Simulation summary

With AM05, we obtain for Zn2LaSi2 (P4/mmm, no. 123) (on the lattice of Mg2LaSi2) a theoretical band-gap energy of 0.00 eV.
With r²SCAN, we obtain for AgHgPS2O2 (C2, no. 5) an orientationally averaged effective hole mass (harmonic average) of 0.779 m0.
With GGA-PBEsol, we obtain for HoSe (I4/mmm, no. 139) (+2% uniaxial strain along [100]) (remark: doubtful: the result may have an error that comes from the set-up or the analysis) a shortest Ho–X distance (X in the first shell) of 2.873 Å.
Calculations on ordered Pt3In0.5Al0.5 (P4/mmm, no. 123) with DFT-LDA (remark: doubtful: it includes the strain energy of another functional's geometry) yield a formation energy from the elements of -0.53 eV atom⁻¹.
With evGW@r2SCAN, we obtain for Rb2ReCl6 (Fm-3m, no. 225) a strong-absorption edge at α = 10 × 10⁴ cm⁻¹ of 6.376 eV, an optical reflectance for 589 nm light of 7.024 %, a refractive index at a wavelength of 589 nm of 1.721, an imaginary refractive index (589 nm) of 0.000, a refractive index at a wavelength of 193 nm of 2.474 and an imaginary refractive index (193 nm) of 0.213.
Calculations on HfFe2O (Cmmm) (spins up-up-down) with DFT-LDA yield a maximum site-projected spin moment of 2.382 μB and a total energy with respect to the ferromagnetically initialised state of -2.579 meV per Fe atom.
Calculations on C6H11NO5 (P1) with HSE06+D3(BJ) yield a theoretical E_g^dir of 6.765 eV.
Calculations on an isolated sheet of ordered GaTe0.25Se0.25S0.5 (-1.5% uniaxial strain along a shortest lattice vector) with HSE06+D3(BJ) (remark: doubtful) yield an IP of 5.82 eV.
With PET-OMAD-S (machine-learned potential), we obtain for Hg2ZnSe3 (P-3m1, no. 164) (remark: without LO-TO splitting) a highest Γ-point phonon frequency of 152 1/cm.
With GGA-PBEsol, we obtain for CuNCO (Cm) (+3.6% uniaxial strain along [010], other dimensions held) a CBM effective mass of 1.38 m0.
With DFT-LDA, we obtain for TaInF3 (Pm-3m, no. 221) (remark: doubtful: a missing or small moment may come from starting with too little spin, or none) a density of electronic states g(E) within roughly 0.4 eV on either side of the Fermi level of 0.972 states/eV per atom.
Calculations on Co4NiCu3 (R-3m, no. 166) with MS1 yield a density of electronic states g(E) within roughly 0.2 eV on either side of the Fermi level of 0.554 states/eV per atom, a degree of spin polarisation around E_F of -45.02 % and a maximum site-projected spin moment of 1.905 μB.
With HSE06+D3, we obtain for fcc Ar (Fm-3m) (-0.8% biaxial strain in the (111) plane) a cell volume per atom of 42.1 Å³/atom.
With HSE, we obtain for BaMg2Si2O7 (C2/c, no. 15) (-2% uniaxial strain along [100]) a theoretical E_g^dir of 6.629 eV and an orientationally averaged effective hole mass (harmonic average) of 5.104 m0.
Calculations on FePtPdCu (F-43m) with r²SCAN yield a cell volume per atom of 13.6 Å³/atom.
With AM05, we obtain for La2Ni2SnSiN2 (P4mm) a theoretical band-gap energy of 0.00 eV.
With HSE06+D3, we obtain for N (Cmcm) (at 4.5 GPa) a longest center-to-vertex distance in the N coordination polyhedron of 1.101 Å and a ΔV/V of -31.38 %.
With vdW-DF-C09, we obtain for CuInSe2 (Cmmm, no. 65) (P2/m order with 67% unlike pairs) a density of electronic states g(E) within roughly 0.4 eV on either side of the Fermi level of 0.379 states/eV per atom.
With revM11, we obtain for SiSe2 (P21/c, no. 14) a theoretical band-gap energy of 8.19 eV. In experiments on SiSe2 (phase not stated), the band gap is 2.4 eV.
With SevenNet-0 (machine-learned potential), we obtain for KHF2 (P63/mmc, no. 194) a cell volume per atom of 17.8 Å³/atom. When KHF2 (I4/mcm) is measured, the volume is 13.68 Å³/atom (diffraction).
Calculations on Sr2Ge3Se8 (C2/m, no. 12) (at 4 GPa) with GGA-PBEsol yield a cell volume per atom of 24.3 Å³/atom.
With rVV10, we obtain for 1T-PtS2 (+6.75% shear strain between [11-20] and [0001]) a strain energy per atom of 7.508 meV per atom and a τ of 1.845 GPa.
Calculations on Hf2ZrSn2S10 (P-3m1, no. 164) (on the lattice of Hf2ZrSn2Se10) with HSE06+D3(BJ) yield a theoretical E_g^dir of 2.459 eV.
With rev-vdW-DF2, we obtain for MgO (remark: doubtful) an average nearest-neighbor distance of 2.111 Å and a mean bond length between the Mg site and its 2 nearest neighbours of 2.111 Å.